In the lab, unstrained Sn3SSe5 (alloy, P-3m1) shows an optical gap of 1.41 eV (300 K, piezoreflectance). With PBE+D3, we obtain for Sn3SSe5 in P3m1 (+1% biaxial strain in the (0001) plane) a calculated E_gap of 0.3 eV.
Calculations on monoclinic CoNiRu2Si8 in Cm with r²SCAN yield an a of 12.48 Å, a b-axis lattice constant of 3.746 Å, a c lattice constant of 6.974 Å, a volumetric mass density of 5.564 g/cm³, a nearest-neighbor distance averaged over all atoms of 2.305 Å and a β (conventional cell) of 94.92 degrees.